{"compound": "antifluorite K2PtCl6", "space_group": "Fm-3m", "experimental value": "volume 25.18 Å³/atom (98 K, diffraction)", "method": "r2SCAN+rVV10", "cell volume per atom [Å³ per atom]": 25.0}
{"compound": "CsPdSb", "space_group": "P4/nmm", "method": "r2SCAN+rVV10", "cell volume per atom [Å³ per atom]": 31.9}
{"compound": "Hg2P2Se6", "space_group": "C2/c", "experimental value": "volume 25.06 Å³/atom (diffraction)", "method": "HSE06+D3", "cell volume per atom [Å³ per atom]": 24.4}
{"compound": "BaTiO3", "space_group": "Cmcm", "experimental value": "BaTiO3 (R3m): volume 12.84 Å³/atom (diffraction)", "method": "r2SCAN+rVV10", "cell volume per atom [Å³ per atom]": 13.2}
{"compound": "CsInS2", "space_group": "C2/c", "method": "r2SCAN+rVV10", "cell volume per atom [Å³ per atom]": 33.4}
{"compound": "BaLuPt", "space_group": "P4/nmm", "method": "r2SCAN", "cell volume per atom [Å³ per atom]": 30.2}
{"compound": "NdPaN2Se", "space_group": "P2/m", "method": "r2SCAN", "cell volume per atom [Å³ per atom]": 19.0}
{"compound": "CsScCl2F2", "space_group": "P4/mmm", "method": "r2SCAN+rVV10", "cell volume per atom [Å³ per atom]": 24.1}
{"compound": "Cs2HgF4", "space_group": "I4/mmm", "method": "rev-vdW-DF2", "cell volume per atom [Å³ per atom]": 22.6}
{"compound": "BaPdAl", "space_group": "P4/nmm", "method": "r2SCAN", "cell volume per atom [Å³ per atom]": 29.1}
{"compound": "RbNdTi2O6", "space_group": "P4/mmm", "method": "r2SCAN", "cell volume per atom [Å³ per atom]": 15.4}
{"compound": "Tl2CuAlCl6", "space_group": "R3", "method": "r2SCAN+rVV10", "cell volume per atom [Å³ per atom]": 23.8}
{"compound": "niobium dioxide bromide", "space_group": "Pbcm", "method": "r2SCAN+rVV10", "cell volume per atom [Å³ per atom]": 17.3}
{"compound": "Hf8Ni9Sn8O", "space_group": "Imm2", "system": "nonmagnetic calculation", "method": "r2SCAN", "cell volume per atom [Å³ per atom]": 17.8}
{"compound": "BaAg2ZrTe4", "space_group": "I-42m", "method": "r2SCAN", "cell volume per atom [Å³ per atom]": 34.7}
{"compound": "LaIn", "space_group": "I4/mmm", "method": "r2SCAN", "cell volume per atom [Å³ per atom]": 30.5}
{"compound": "CaAu", "space_group": "I4_1/amd", "method": "PBE", "cell volume per atom [Å³ per atom]": 26.1}
{"compound": "HfCl2", "space_group": "R-3m", "method": "HSE06+D3", "cell volume per atom [Å³ per atom]": 20.6}
{"compound": "cadmium metaborate", "space_group": "P6_3", "method": "r2SCAN", "cell volume per atom [Å³ per atom]": 8.7}
{"compound": "CaMg2Pd", "space_group": "Cmcm", "method": "r2SCAN", "cell volume per atom [Å³ per atom]": 23.1}
{"compound": "Bi5SbO8(PO4)2", "space_group": "P2", "method": "r2SCAN+rVV10", "cell volume per atom [Å³ per atom]": 13.0}
{"compound": "yttrium selenide fluoride", "space_group": "Pmmn", "experimental value": "YSeF (Pnma): volume 21.28 Å³/atom (diffraction)", "method": "HSE06+D3", "cell volume per atom [Å³ per atom]": 23.0}
{"compound": "SrCu4Sn2", "space_group": "I4/mcm", "method": "PBE", "cell volume per atom [Å³ per atom]": 19.1}
{"compound": "WS3Cl", "space_group": "P-1", "method": "r2SCAN+D4", "cell volume per atom [Å³ per atom]": 20.9}